Computed values

formula & space group & case & method & remark & result & lab value \\
\hline
cubic V7Ag & Im-3m & - & r²SCAN & - & Poisson's ratio (Hill) 0.380; longitudinal wave velocity of the polycrystalline aggregate 5.998 km/s; polycrystalline transverse sound velocity 2.641 km/s; Debye temperature (elastic) 371.3 K & - \\
CoPtAgCu & Pmm2 & on the lattice of CoNiAgCu & GGA-PBEsol & - & Poisson's ratio (Hill) 0.377; longitudinal wave velocity of the polycrystalline aggregate 5.316 km/s; polycrystalline transverse sound velocity 2.359 km/s; Debye temperature (elastic) 343.4 K & - \\
cubic WIrCu4 & F-43m & - & GGA-PBEsol & - & Poisson's ratio (Hill) 0.315; longitudinal wave velocity of the polycrystalline aggregate 5.245 km/s; polycrystalline transverse sound velocity 2.725 km/s; Debye temperature (elastic) 395.1 K & - \\
cubic CaLu2O4 & Fd-3m & - & CAM-B3LYP & - & Poisson's ratio (Hill) 0.311; longitudinal wave velocity of the polycrystalline aggregate 5.360 km/s; polycrystalline transverse sound velocity 2.807 km/s; Debye temperature (elastic) 377.7 K & - \\
cubic Sc3InO & Pm-3m & - & r²SCAN & - & Poisson's ratio (Hill) 0.241; longitudinal wave velocity of the polycrystalline aggregate 6.204 km/s; polycrystalline transverse sound velocity 3.624 km/s; Debye temperature (elastic) 460.4 K & - \\
cubic RbVN2 & Fd-3m & - & GGA-PBEsol & - & Poisson's ratio (Hill) 0.348; longitudinal wave velocity of the polycrystalline aggregate 6.394 km/s; polycrystalline transverse sound velocity 3.083 km/s; Debye temperature (elastic) 398.0 K & - \\
cubic Sr4SO3 & P-43m & - & GGA-PBEsol & - & Poisson's ratio (Hill) 0.428; longitudinal wave velocity of the polycrystalline aggregate 4.247 km/s; polycrystalline transverse sound velocity 1.510 km/s; Debye temperature (elastic) 176.3 K & - \\
Pd3Se4 & Fd-3m & - & GGA-PBEsol & - & Poisson's ratio (Hill) 0.430; longitudinal wave velocity of the polycrystalline aggregate 4.089 km/s; polycrystalline transverse sound velocity 1.434 km/s; Debye temperature (elastic) 177.6 K & - \\
cubic HgIn2O4 & Fd-3m & - & GGA-PBEsol & - & Poisson's ratio (Hill) 0.371; longitudinal wave velocity of the polycrystalline aggregate 4.775 km/s; polycrystalline transverse sound velocity 2.165 km/s; Debye temperature (elastic) 300.2 K & - \\
tetragonal Co2IrNi3Ga2 & P-4m2 & - & GGA-PBEsol & - & Poisson's ratio (Hill) 0.326; longitudinal wave velocity of the polycrystalline aggregate 5.471 km/s; polycrystalline transverse sound velocity 2.782 km/s; Debye temperature (elastic) 410.1 K & - \\
face-centered cubic Rn & - & initially FCC & HSE06+D3 & - & Poisson's ratio (Hill) 0.269 & - \\
SnVS2Se2 & P-3m1 & - & rVV10 & - & Poisson's ratio (Hill) 0.279 & - \\
cubic ReMn2Ga & Fm-3m & - & r²SCAN & - & Poisson's ratio (Hill) 0.298; longitudinal wave velocity of the polycrystalline aggregate 6.065 km/s; polycrystalline transverse sound velocity 3.254 km/s; Debye temperature (elastic) 469.7 K & - \\
cubic tetrafluorosilane (SiF4) & I-43m & - & vdW-DF3-opt2 & - & Poisson's ratio (Hill) 0.291 & - \\
cubic nickel dibromide (NiBr2) & Pa-3 & - & GGA-PBEsol & not the ground state; doubtful & Poisson's ratio (Hill) 0.379; longitudinal wave velocity of the polycrystalline aggregate 4.008 km/s; polycrystalline transverse sound velocity 1.769 km/s; Debye temperature (elastic) 222.4 K & - \\
NbMnIn & P63/mmc & - & GGA-PBEsol & - & Poisson's ratio (Hill) 0.325; longitudinal wave velocity of the polycrystalline aggregate 4.711 km/s; polycrystalline transverse sound velocity 2.397 km/s; Debye temperature (elastic) 313.4 K & - \\
Cs2NaInBr6 & Fm-3m & - & BEEF-vdW & - & Poisson's ratio (Hill) 0.256; longitudinal wave velocity of the polycrystalline aggregate 2.652 km/s; polycrystalline transverse sound velocity 1.518 km/s; Debye temperature (elastic) 149.9 K & - \\
CO & Fm-3m & - & rev-vdW-DF2 & doubtful & Poisson's ratio (Hill) 0.226 & - \\
cubic KSnTa2O6 & Fm-3m & - & GGA-PBEsol & - & Poisson's ratio (Hill) 0.324; longitudinal wave velocity of the polycrystalline aggregate 6.309 km/s; polycrystalline transverse sound velocity 3.221 km/s; Debye temperature (elastic) 458.5 K & - \\
cubic Rb3RhH6 & Fm-3m & - & DFT-LDA & - & Poisson's ratio (Hill) 0.254; longitudinal wave velocity of the polycrystalline aggregate 3.627 km/s; polycrystalline transverse sound velocity 2.083 km/s; Debye temperature (elastic) 278.0 K & - \\
cubic Rh7Li & Fm-3m & - & GGA-PBEsol & - & Poisson's ratio (Hill) 0.269; longitudinal wave velocity of the polycrystalline aggregate 6.182 km/s; polycrystalline transverse sound velocity 3.475 km/s; Debye temperature (elastic) 486.6 K & - \\
cubic Rb2ZnHgF6 & Fm-3m & - & DFT-LDA & - & Poisson's ratio (Hill) 0.365; longitudinal wave velocity of the polycrystalline aggregate 4.364 km/s; polycrystalline transverse sound velocity 2.014 km/s; Debye temperature (elastic) 272.4 K & - \\
monoclinic elemental antimony (Sb) & C2/m & - & BEEF-vdW & doubtful & Poisson's ratio (Hill) 0.254 & Sb (α-As type, R-3m): Poisson's ratio = 0.25 \\
cubic TiMnRhGe & F-43m & - & GGA-PBEsol & - & Poisson's ratio (Hill) 0.294; longitudinal wave velocity of the polycrystalline aggregate 6.446 km/s; polycrystalline transverse sound velocity 3.479 km/s; Debye temperature (elastic) 492.9 K & - \\
cubic diindium selenide (In2Se) & Pn-3m & - & SOGGA11 & - & Poisson's ratio (Hill) 0.396; longitudinal wave velocity of the polycrystalline aggregate 2.247 km/s; polycrystalline transverse sound velocity 0.931 km/s; Debye temperature (elastic) 79.20 K & - \\
ScNi4Zn & F-43m & - & GGA-PBEsol & - & Poisson's ratio (Hill) 0.304; longitudinal wave velocity of the polycrystalline aggregate 5.957 km/s; polycrystalline transverse sound velocity 3.162 km/s; Debye temperature (elastic) 455.6 K & - \\
cubic ruthenium oxide (RuO2) & Pa-3 & - & r²SCAN & - & Poisson's ratio (Hill) 0.276; longitudinal wave velocity of the polycrystalline aggregate 8.252 km/s; polycrystalline transverse sound velocity 4.593 km/s; Debye temperature (elastic) 719.8 K & RuO2 (P42/mnm): Debye temperature = 587 K (single crystal, calorimetric, T^3 term of specific heat) \\
cubic potassium tantalum oxide (KTaO3) & Pm-3m & - & r²SCAN & - & Poisson's ratio (Hill) 0.236; longitudinal wave velocity of the polycrystalline aggregate 7.480 km/s; polycrystalline transverse sound velocity 4.399 km/s; Debye temperature (elastic) 621.1 K & Poisson's ratio = 0.27, Debye temperature = 594 K (cubic perovskite, from elastic constants) \\
Ba2CdWO6 & Fm-3m & on the lattice of Ba2MnWO6 & GGA-PBEsol & - & Poisson's ratio (Hill) 0.329; longitudinal wave velocity of the polycrystalline aggregate 5.874 km/s; polycrystalline transverse sound velocity 2.963 km/s; Debye temperature (elastic) 415.1 K & - \\
cubic ordered Al0.75Ga0.25 & Pm-3m & - & r²SCAN & - & Poisson's ratio (Hill) 0.358; longitudinal wave velocity of the polycrystalline aggregate 5.503 km/s; polycrystalline transverse sound velocity 2.589 km/s; Debye temperature (elastic) 343.4 K & - \\
Cu3Mg & Pm-3m & - & GGA-PBEsol & - & Poisson's ratio (Hill) 0.320; longitudinal wave velocity of the polycrystalline aggregate 5.013 km/s; polycrystalline transverse sound velocity 2.579 km/s; Debye temperature (elastic) 366.6 K & - \\
cubic perovskite barium titanium oxide & - & - & GGA-PBEsol & - & Poisson's ratio (Hill) 0.234; longitudinal wave velocity of the polycrystalline aggregate 7.367 km/s; polycrystalline transverse sound velocity 4.342 km/s; Debye temperature (elastic) 617.0 K & BaTiO3 (P4mm): Poisson's ratio = 0.31 (polycrystal), longitudinal speed of sound = 5.5 km/s (sample density 5.6 g/cm3), transverse speed of sound = 2.9 km/s \\